First-principles data

N12-SX predicts that cubic BaF2 (Fm-3m) (started as fluorite) has a calculated direct band gap of 8.988 eV. In experiments on it, the smallest direct gap is 11.0 eV (far-UV reflectance).

HSE06 predicts that orthorhombic Cu2HgGeSe2Te2 (No. 42) ((010) in-plane biaxial strain of +1.6%) (remark: doubtful) has a calculated direct band gap of 0.369 eV.

rSCAN predicts that D019 MoRh3 (P63/mmc) (remark: doubtful: it includes the strain energy of another functional's geometry) has a formation enthalpy of -0.3 eV per atom.

GGA-PBEsol predicts that cubic CrFeCoPb (No. 216) has a net spin moment of 0.8 μB per atom.

r²SCAN+rVV10 gives tetragonal WOCl4 (No. 79) (remark: without LO-TO splitting) a highest phonon wavenumber at q = 0 (without LO–TO splitting) of 821 cm^-1.

r²SCAN+rVV10 predicts that monoclinic Sr2PbSnO6 (No. 14) has a formation enthalpy of -2.3 eV per atom.

PET-OMat-S (machine-learned potential) predicts that monoclinic BaAu2Bi2 (No. 11) (lattice parameters set to BaAu2Sb2 values) (remark: without LO-TO splitting) has a highest phonon wavenumber at q = 0 (without LO–TO splitting) of 139 cm^-1.

LDA gives orthorhombic Ag4Br3Cl (No. 38) (remark: doubtful: it includes the strain energy of another functional's geometry) a formation energy referenced to the P42/mnm phases of AgCl and AgBr of 1.757 meV/atom.

GGA-PBEsol predicts that trigonal Hg2B (No. 164) has a lowest zone-center optical phonon frequency (negative if imaginary) of -101.6 cm^-1.

r²SCAN+D3(BJ) predicts that monoclinic SrOCl (No. 12) (remark: doubtful: it relaxed to a cell whose proportions differ from the given one's by over 8%) has a lowest zone-center optical phonon frequency (negative if imaginary) of 95.94 cm^-1.

GGA-PBEsol gives tetragonal ScPt2In (No. 123) a (ρλ)_avg over directions of 12.86 10⁻¹⁶ Ω m², a basal-plane ρλ of 8.954 10⁻¹⁶ Ω m², an out-of-plane (c-axis) ρλ product of 101.6 10⁻¹⁶ Ω m² and a Hill-averaged Poisson ratio of 0.359.

r²SCAN+SOC predicts that trigonal La3C2 (No. 164) has a formation enthalpy of -0.2 eV per atom.

mBJ predicts that rhombohedral CdAlAsTe (No. 160) has a calculated band gap Eg of 1.1 eV.

rVV10 predicts that orthorhombic IBr (No. 63) (lattice parameters set to ICl values) (remark: doubtful: it relaxed to a cell whose proportions differ from the given one's by over 8%) has a lowest zone-center optical phonon frequency (negative if imaginary) of 43.33 cm^-1.

GGA-PBEsol gives In3Al2N5 (Imm2) (remark: doubtful) a one-third of the trace of the high-frequency dielectric tensor of 6.853 and a directionally averaged long-wavelength refractive index of 2.618.

LDA predicts that trigonal YScAlN3 (No. 156) has an atomic volume of 11 Å³ per atom.